Calculations on NbVSe₄ (P6̄m2, no. 187) with PBE+D3(BJ) yield a theoretical density of 6.282 g/cc, a mean distance to the closest neighbouring atom of 2.541 angstrom, a lattice parameter a of 3.365 angstrom, a lattice constant c of 12.39 angstrom and an avg. NN distance at the Se site (3 neighbors) of 2.541 angstrom. As measured, TaC (Fm-3m) has a bulk modulus of 330 GPa. With PBE, we obtain for rock-salt TaC a bulk modulus B_0 of 327 GPa. With PBEsol, we obtain for CaRu₂P₂ (I4/mmm, no. 139) (on the lattice of CaFe2P2) a mean distance to the closest neighbouring atom of 2.394 angstrom and an avg. NN distance at the Ru site (4 neighbors) of 2.260 angstrom. With PBEsol, we obtain for MgPb4S3Se2 (Cm) (+1.5% shear strain between [001] and [010]) a hole effective mass m_h* harmonically averaged over directions of 0.211 m₀. With PBEsol, we obtain for PtCo₁₁ (Pmm2, no. 25) (at 10 GPa) a mean density of states in a window of roughly ±0.4 eV centred on E_F of 0.986 states/eV per atom, an electron spin polarization in an energy window around E_F of -38.44 % and a largest single-site spin moment (m_max) of 1.640 μ_B. With HSE06, we obtain for BaPbPBr (Pmm2, no. 25) a theoretical lowest direct bandgap of 1.633 eV. Calculations on Cd₄Se₃Te (Cm, no. 8) with PBEsol yield a formation energy from the elements of -0.43 eV per atom. With LDA, we obtain for Zr₂AgIn (P4mm, no. 99) a theoretical density of 8.386 g/cc, a mean distance to the closest neighbouring atom of 2.941 angstrom, a lattice parameter a of 3.501 angstrom and an avg. NN distance at the Zr site (14 neighbors) of 3.180 angstrom. Measurements on Al (Fm-3m) find a shear modulus of 25 GPa and a Young's modulus of 69 GPa (293 K). With PET-OMAD-S (machine-learned potential), we obtain for hcp Al (P63/mmc) a G_Hill of 19.68 GPa, an E_Hill of 54.47 GPa, a C11 of 120.0 GPa, a C12 of 61.09 GPa, a C13 of 52.99 GPa and a C33 of 127.9 GPa. Calculations on AuCuSn₂ (P3m1, no. 156) (+2% uniaxial strain along [0001]) with PBEsol (remark: doubtful) yield a strain energy of 3.583 meV atom⁻¹ and a uniaxial stress (tension positive) of 2.740 GPa. Calculations on GaBNSb (Pmm2, no. 25) (at 1.5 GPa) with rev-vdW-DF2 yield a V/N of 16.3 Å³/atom. In experiments on unstrained PbHfO3 (perovskite, Pbam), the band gap is 3.4 eV (optical measurement). With GLLB-SC, we obtain for PbHfO₃ (Amm2, no. 38) (+1.2% biaxial strain in the (100) plane) a theoretical lowest direct bandgap of 5.058 eV. With PBE+D3, we obtain for NaLi3C2O6 (C2/m) (at 4 GPa) a theoretical band gap of 4.62 eV. With PET-OMat-S (machine-learned potential), we obtain for NaVO2 (C2/m) (+2.4% biaxial strain in the (100) plane) a strain energy of 6.611 meV atom⁻¹ and a mean in-plane normal stress in the tension-positive convention of 4.021 GPa. Calculations on SnSi₂O₆ (C2, no. 5) with r²SCAN yield a V/N of 14.0 Å³/atom. Calculations on TaSiGe₂ (P3m1, no. 156) with r²SCAN yield a total DOS at the Fermi energy of 0.741 states/eV per atom and an average Fermi velocity of 2.656 10⁵ m/s. With r²SCAN, we obtain for InGa₂Al₂Sb₅ (Cm, no. 8) a m_e* of 0.05 m₀. As measured, unstrained TiO2 (anatase, I41/amd) has an electron mass of 1 m_e (approximate). Calculations on TiO₂-B (+1% uniaxial strain along [010]) with GFN1-xTB (tight binding) (remark: doubtful) yield a m_e* of 2.50 m₀. In experiments on unstrained HfO2 (monoclinic, P21/c), the smallest direct gap is 5.61 eV (powder, 300 K, diffuse reflectance). With PBE, we obtain for HfO2 (Pca21) (+0.8% uniaxial strain along [100]) a theoretical lowest direct bandgap of 4.737 eV. With LDA, we obtain for AlNbC₂ (P6₃mc, no. 186) a formation energy from the elements of 0.07 eV per atom. With MACE-MPA-0+D3(BJ) (machine-learned potential), we obtain for Hg3Zn3SeTe5 (P3m1) a formation energy from the elements of -0.23 eV per atom. Calculations on WNbS₂Se₂ (P3m1, no. 156) with rev-vdW-DF2 yield a V/N of 19.9 Å³/atom. With r²SCAN, we obtain for Sr2ZnBi2 (Ibam) (+2.4% uniaxial strain along [001], other dimensions held) a strain energy of 3.296 meV atom⁻¹ and a uniaxial stress (tension positive) of 1.343 GPa. As measured, CeO2 (Fm-3m) has a volume of 13.18 Å³/atom (298 K, diffraction). Calculations on ceria (CeO2) (Fm-3m) with CHGNet 0.3.0+D3(BJ) (machine-learned potential) yield a V/N of 13.4 Å³/atom. Calculations on AuHg₃ (Pm3̄m, no. 221) with PBE yield a mean density of states in a window of roughly ±0.2 eV centred on E_F of 0.419 states/eV per atom. Calculations on Ta₂O₅ (Cmmm, no. 65) with MACE-MPA-0 (machine-learned potential) yield a structural energy difference relative to the Pmmn form of 0.00 meV atom⁻¹. Calculations on SiGe (R3̄m, no. 166) (+1% biaxial strain in the (0001) plane) with SevenNet-l3i5 (machine-learned potential) yield a softest optical mode frequency at q = 0 (negative if unstable) of 105.8 cm⁻¹. With PBE+rVV10L, we obtain for epsilon-Ni₃N a mean density of states in a window of roughly ±0.2 eV centred on E_F of 0.588 states/eV per atom. Calculations on In₂GaAlO₆ (R3, no. 146) (at 2 GPa) with PBEsol yield a change in cell volume of -1.006 %. Experiment gives unstrained TiN (rock-salt, Fm-3m) a bulk modulus of 318 GPa. With PBEsol, we obtain for TiN (Fm3̄m, no. 225) (on the lattice of InN) a bulk modulus B_0 of 53 GPa. Calculations on a sheet of WMoSe4 (on the lattice of WMoS4) with PBE yield an ionization potential of 5.04 eV. Calculations on Sn2GeSi (P-4m2) (+1% uniaxial strain along [110], other dimensions held) with PBE0 yield a theoretical band gap of 1.13 eV.